Simulation summary

According to r2SCAN, BaMn2As2 (space group I4/mmm) has a volume of 23.6 Å³/atom.
At the PBE level, GdPd (space group Cmcm) shows a volume of 23.2 Å³/atom. Measurements on GdPd (Cmcm) find a volume of 22.41 Å³/atom (diffraction).
According to r2SCANh, karrooite (magnesium dititanate) (space group Cmcm) has a calculated band gap of 4.20 eV. Experiment gives MgTi2O5 (Cmcm) a band gap of 3.4 eV (pseudobrookite).
At the mBJ level, Cs2HgSn3S8 (space group P212121) (on the r2SCAN+rVV10 structure) shows a calculated band gap of 2.50 eV. Experimentally, it has a band gap of 2.72 eV (orthorhombic).
At the vdW-DF3-opt2 level, wurtzite zinc oxide shows a bulk modulus of 138 GPa. When ZnO (P63mc) is measured, the bulk modulus is 143 GPa (hexagonal, 293 K, polycrystal average from single-crystal data).
According to r2SCAN+D3, lacunar spinel AlS₈V₄ (space group F4̄3m) has a formation energy of -1.21 eV/atom.
According to optB88-vdW, IrO2 (space group P42/mnm) has a magnetic moment of 0.00 μB/atom.
At the PBE+D3 level, PdSn2 (space group I41/acd) shows a formation energy of -0.40 eV/atom. When it is measured, the formation enthalpy is -150 kJ/mol (at 300 K, by direct drop calorimetry).
According to vdW-DF-cx, trirutile nickel tantalate (remark: in its own antiferromagnetic order) has a magnetic moment of 0.00 μB/atom.
At the r2SCAN+D4 level, B1 lead selenide (remark: without LO-TO splitting) shows a highest zone-center phonon of 38 cm-1. In the lab, PbSe (Fm-3m) shows a zone-centre TO phonon of 44 cm⁻¹ (300 K).
At the r2SCAN+D4 level, alpha-Cr₂Zr (remark: in its own antiferromagnetic order) shows a magnetic moment of 0.00 μB/atom.
At the PBE level, spinel LiTi2O4 (space group Fd-3m) shows a formation energy of -2.86 eV/atom.
According to SCAN, c-boron phosphide (remark: without LO-TO splitting) has a highest zone-center phonon of 823 cm-1. Experimentally, it has a highest zone-centre phonon of 794 cm⁻¹ (zinc blende, 300 K, Raman scattering).
According to vdW-DF3-opt2, Heusler InMnNi₂ has a spin moment of Ni of 0.33 μB and a spin moment of Mn of 3.45 μB. Measurements on InMnNi2 (Fm-3m) find an ordered moment of 0.2 μB (for Ni, 50 K, neutron powder diffraction) and an ordered moment of 3.7 μB (for Mn, 15 K, XMCD).
At the PBE level, chalcopyrite copper gallium telluride shows an isotropic shear modulus of 24.7 GPa, an isotropic Young's modulus of 63.2 GPa, an isotropic Poisson's ratio of 0.278, an elastic constant C11 of 69.2 GPa, an elastic constant C12 of 37.2 GPa and an elastic constant C13 of 36.7 GPa. In the lab, CuGaTe2 (I-42d) shows a Young's modulus of 60.4 GPa (chalcopyrite, ultrasound).
At the SCAN level, chromium(III) chloride (space group C2/m) shows a lattice constant a of 5.997 Å, a lattice constant b of 10.385 Å, a lattice constant c of 6.260 Å and a cell angle β of 107.93 degrees. In experiments on it, a = 5.958, b = 10.333, c = 6.11 Å (powder X-ray diffraction with Si standard, on the paper's own axes).
At the BLYP level, perovskite potassium magnesium fluoride shows an isotropic shear modulus of 41.2 GPa, an isotropic Young's modulus of 102 GPa, an isotropic Poisson's ratio of 0.238, an elastic constant C11 of 116 GPa, an elastic constant C12 of 39.4 GPa and an elastic constant C13 of 39.4 GPa. In the lab, KMgF3 (Pm-3m) shows a shear modulus of 48.75 GPa (perovskite, single crystal, 293 K, Hill average of single-crystal constants, ultrasonic pulse), a Poisson's ratio of 0.234 (perovskite, single crystal, 298 K, Hill average of single-crystal constants, ultrasonic pulse), a C11 of 138 GPa and a C12 of 44.1 GPa (298 K, ultrasonic pulse superposition).
At the BLYP level, rock-salt BaO (space group Fm-3m) shows an electronic permittivity of 4.00. Measurements on BaO (Fm-3m) find an electronic permittivity of 4 (square of refractive index).
According to HSE06, PrPt (space group Pnma) has a volume of 24.6 Å³/atom.
At the HSE06 level, orthoferrosilite (ferrous metasilicate) shows a calculated band gap of 3.28 eV.
According to r2SCAN+D3, BiGeRbS₄ (space group P2₁/c) has a calculated band gap of 2.15 eV. When BiGeRbS4 (monoclinic) is measured, the band gap is 2.23 eV.
According to HSE06, L10 titanium aluminide has a lattice constant a of 2.813 Å and a lattice constant c of 4.115 Å. Measurements on TiAl (tetragonal P4/mmm) find a = 2.831, c = 4.067 Å (phase in multiphase Ta-doped Ti-Al alloy, XRD Rietveld refinement).
According to SCAN, bixbyite lanthanum oxide has a formation energy of -3.73 eV/atom. When La2O3 (P-3m1) is measured, the formation enthalpy is -428.5 kcal/mol (298 K).
At the revPBE level, orthorhombic antimony selenide (space group Pnma) (remark: it relaxed far from the starting structure; of the electrons alone, at long wavelengths) shows a refractive index of 2.97 and a birefringence of 1.81. Experiment gives Sb2Se3 (Pnma) a refractive index of 4.05 (at 1550 nm, crystalline state, ellipsometry).